DFT results

| crystal | space group | system | method | result | measured |
|---|---|---|---|---|---|
| CuAgCr₂Ti₂S₈ | Imm2 | +3% uniaxial strain along [100] | DFT (PBEsol) | calculated band gap E_g 0.00 eV | - |
| BaAlGe | P-6m2 | - | DFT (PBEsol) | lowest ω_opt(Γ) (< 0 if imaginary) 44.70 cm^-1 | - |
| MgZnO₂ | P4/mmm | +2% biaxial strain in the (001) plane | r2SCAN meta-GGA | calculated band gap E_g 2.09 eV | Mg0.5Zn0.5O (alloy): band gap = 4.5 eV (film, metastable solid solution) |
| Ti₂TaVC₄ | C2/m | - | SevenNet-l3i5 (machine-learned potential) | arithmetic mean of the Voigt and Reuss shear moduli 169.2 GPa; E_Hill 419.8 GPa; Poisson's ratio ν_H in the Hill approximation 0.241; longitudinal sound velocity v_l (polycrystalline) 8.064 km/s; polycrystalline shear wave velocity 4.712 km/s; Debye temperature from elastic constants 716.6 K | - |
| W3MoS8 | Imm2 | +0.75% shear strain between [100] and [010] | PBE+D3(BJ) | calculated band gap E_g 0.85 eV | Mo0.25W0.75S2 (alloy, P63/mmc): band gap = 2.27 eV (1 layer, 300 K, scanning tunnelling spectroscopy) |
| TaMo₇N₈ | P3m1 | - | WC | N(E) within ~0.4 eV of E_F 0.444 states/eV per atom | - |
| ZrTiSi₂ | Pmn2₁ | +1.5% uniaxial strain along [100] | DFT (PBE) | calculated band gap E_g 0.00 eV | - |
| MoAs | I41md | - | PET-MAD-S 1.6 (machine-learned potential) | ΔH_f -0.24 eV per atom | - |